Computed values

formula, symmetry, case, functional, result, expt.
InAlN₂, #156, -, PBEsol, lattice constant a 3.307 Å; lattice constant c 5.449 Å; density 5.463 g/cm³; mean distance to the nearest neighbour 1.953 Å, -
ceria (CeO₂), #225, "(001) biaxial strain, ε∥ = +1.5%, ε⊥ = 0", HSEsol, computed band gap 3.3 eV, "unstrained CeO2 (fluorite, Fm-3m): band gap = 3.25 eV (powder, diffuse reflectance)"
RbLiS, #129, -, GW (G0W0@PBE), computed band gap 4.6 eV, -
Nb, -, -, PBE, density of states within about 0.2 eV of the Fermi level 1.561 states/eV per atom; mean Fermi velocity 5.439 10⁵ m/s; shear modulus (Hill average) 25.96 GPa; Young's modulus (Hill average) 74.17 GPa; elastic constant C11 242.6 GPa; elastic constant C12 138.4 GPa, "shear modulus = 37.27 GPa (bcc), Young's modulus = 103 GPa (bcc, 298 K), C11 = 246.5 GPa (bcc), C12 = 133.19 GPa (bcc, single crystal)"
beta-Mg₂Si, -, -0.75% uniaxial deformation along [110], PBE, computed band gap 0.2 eV, "unstrained Mg2Si (antifluorite, Fm-3m): band gap = 0.77 eV (0 K)"
cubic BAs, -, (001) plane strained biaxially by +3%, PBE+D3(BJ), volume 14 Å³/atom, unstrained BAs (F-43m): volume = 13.63 Å³/atom (diffraction)
MgZnSe₂, #166, "-3.6% strain along the [0001] axis, no transverse cell relaxation", PBE, computed band gap 0.3 eV, -
kotulskite (PdTe), #194, (0001) plane strained biaxially by +1.5%, WC, density of states within about 0.2 eV of the Fermi level 0.522 states/eV per atom; mean Fermi velocity 5.825 10⁵ m/s, -